As measured, unstrained TiSi2 (Fddd) has a volume of 14.14 Å³/atom (diffraction). According to HSEsol, C40 TiSi2 (space group P6222) (+1.5% uniaxial strain along [1-100]) has a cell volume per atom of 13.8 Å3/atom. According to HSE06+D3(BJ), triclinic C14H10B2Cl4O4 (space group P-1) has a ΔHf of -0.48 eV/atom. At the r²SCAN+rVV10 level, rhombohedral NiMo2Nb (space group R-3m) shows a ΔHf of 0.34 eV/atom. At the MACE-MPA-0 (machine-learned potential) level, CaPb2Te3 (space group Immm) (on the lattice of CaSn2Te3) shows a VRH shear modulus G of 23.42 GPa, a modulus of elasticity (Hill average) of 59.90 GPa, a Poisson's ratio νH in the Hill approximation of 0.279, a longitudinal acoustic velocity (polycrystalline average) of 3.310 km/s, a polycrystalline shear wave velocity of 1.832 km/s and a Debye temperature derived from elastic moduli of 189.1 K.